Simulation summary

Sr3Rh(CN)3 (P63/m) / HSE06 / computed band gap 1.44 eV
K2BeSe2 (Ibam), (130) surface / r2SCAN / surface energy 0.26 J/m2
Sc3SiN2 (P63/mmc), (10-11) surface / r2SCAN / surface energy 1.63 J/m2
gadolinium copper oxide (I4/mmm) / r²SCAN+U / computed least direct gap 1.39 eV / computed band gap with spin-orbit coupling 0.96 eV; vs observed: band gap 1.41 eV (powder, diffuse reflectance)
Ba3ZnAl4 (Pmmn), (100) slab / r2SCAN / surface energy 0.62 J/m2
Hf2ZrN4 (Cmcm), (023) surface / r²SCAN+rVV10 / surface energy 2.02 J/m2
MnFeAl2 (P4/mmm) / r2SCAN / density 5.12 g/cm³ / energy above competing phases -19 meV/atom / cohesive energy 4.07 eV/atom / states at Fermi level 0.46 per eV per atom
alpha-nickel(II) molybdate / r²SCAN+U / volume 12.3 Å³/atom
AgGa2AsSe2 (I-4m2), temperature: 600, carriers: electrons, doping: 19 / r2SCAN / mobility of electrons at 600 K by AMSET along the second-best axis 647 cm²/(V s) / share of polar phonons in the pure crystal's scattering of electrons at 600 K 96 % / rate at which polar phonons scatter electrons in the pure crystal at 600 K 32.3 per ps / mobility with 10¹⁹ electrons per cm³ at 600 K by AMSET 286 cm²/(V s) / conductivity with 10¹⁹ electrons per cm³ at 600 K by AMSET 459 S/cm / peak power factor with electrons at 600 K by AMSET along the best axis 6.8 μW/(cm K²)
CrB-type strontium monogermanide / phonons alone in r²SCAN, at 300 K / mean free path of electrons at 300 K in r2SCAN, with any correction for spin-orbit coupling 11.7 nm / phonon-limited resistivity at 300 K 36.47 μΩ cm
ordered ZnTe0.125Se0.875 (F-43m) / HSE06 / computed band gap with spin-orbit coupling 1.87 eV / density 5.23 g/cm³ / energy above competing phases 13 meV/atom
beta-moly disilicide, (11-21) slab / r2SCAN / surface energy 2.08 J/m2
Ag2MgGeSe4 (Pc) / r²SCANh (remark: without LO-TO splitting) / top optical phonon 295 cm-1
Sr2Ge3O8 (C2/m) / r²SCAN0 / computed least direct gap 6.31 eV / density 5.39 g/cm³ / energy above competing phases 58 meV/atom
HgGaAlSe4 (I-4) / HSE06+D3 / volume 24.6 Å³/atom
MnCoCuGe2 (Pmma) / r2SCAN / largest atomic moment 3.23 μB / magnetisation 0.00 T / size of the spin polarisation at Fermi level 0.00 % / lead of parallel spins over the best other order -53 meV per magnetic atom